[r²SCAN0] Ag8Bi7MoF32 (space group C2/m): calculated band gap = 3.74 eV
[GW (G0W0@r²SCAN)] tetragonal GeSiS4 (space group I-4, #82), start: r²SCAN: calculated band gap = 4.26 eV
[HSE06] trigonal CdPdTeO6 (space group P-31c, #163): calculated band gap = 3.34 eV
[HSE06] raspite-type PbWO4: calculated band gap = 4.01 eV; vs experiment: optical gap = 3.75 eV (6 K, exciton band from reflectance with Kramers-Kronig analysis)
[r2SCAN] monoclinic Sc15GaTa16O64 (space group C2, #5): calculated band gap = 4.50 eV
[HSE06] orthorhombic Sr2TaO3N (space group Immm, #71): calculated band gap = 1.84 eV
[HSE06] tetradymite-type Sb2Te2Se (space group R-3m): calculated band gap = 0.39 eV; vs experiment: band gap = 0.34 eV (296 K, optical transmission)
[r²SCAN+rVV10] orthorhombic In4AsP3 (space group Amm2, #38): calculated band gap = 0.76 eV
[HSE06] Cd31Be8TaTe40 (space group P1): calculated band gap = 0.52 eV
[HSEsol] K16Bi7ScCl40 (space group Cm): calculated band gap = 4.42 eV
[HSE06] rhombohedral Sc7PI12 (space group R-3, #148): calculated band gap = 0.34 eV
[r²SCAN+rVV10] monoclinic FeRh2Te4 (space group C2/m, #12): calculated band gap = 0.00 eV
[r²SCAN+rVV10] tetragonal AgGaTe2 (space group P-4m2, #115) (remark: without spin-orbit coupling): calculated band gap = 0.09 eV; vs experiment: AgGaTe2 (chalcopyrite, I-42d): band gap = 1.32 eV (direct)
[HSE06] rutile SnO2 (space group P4_2/mnm, #136): calculated band gap = 2.90 eV; vs experiment: band gap = 3.6 eV (300 K, optical)
[r²SCAN+rVV10] monoclinic AgOCN (space group P2_1/m, #11): calculated band gap = 3.31 eV
[r²SCAN+rVV10] enargite-type Cu3SbS4: calculated band gap = 0.00 eV; vs experiment: Cu3SbS4 (famatinite, I-42m): band gap = 0.74 eV (298 K)
[HSE06+D3] Li2TiBr6 (space group R-3): calculated band gap = 2.57 eV
[HSE06] SrCa2Sc6O12 (space group P-3): calculated band gap = 4.61 eV
[r²SCAN+rVV10] monoclinic CeBi3Se6 (space group P2_1/m, #11): calculated band gap = 0.73 eV
[G0W0 with spin-orbit coupling] tetragonal Zn5Al2S8 (space group I-4m2, #119): calculated band gap = 4.07 eV
[DD-RSH-CAM with spin-orbit coupling] tetragonal Mg2CdZnO4 (space group I-42m, #121): calculated band gap = 4.56 eV
[an optimally tuned hybrid with spin-orbit coupling] monoclinic Ge2SeS (space group P2_1/m, #11): calculated band gap = 1.57 eV; vs experiment: Ge2SeS (alloy, Pnma): band gap = 1.28 eV (optical absorption)
[DD-RSH-CAM with spin-orbit coupling] tetragonal MgCdSn2P4 (space group I-4, #82): calculated band gap = 1.79 eV
[HSE06] tetragonal SrMg2Ga2N4 (space group P4/m, #83): calculated band gap = 2.88 eV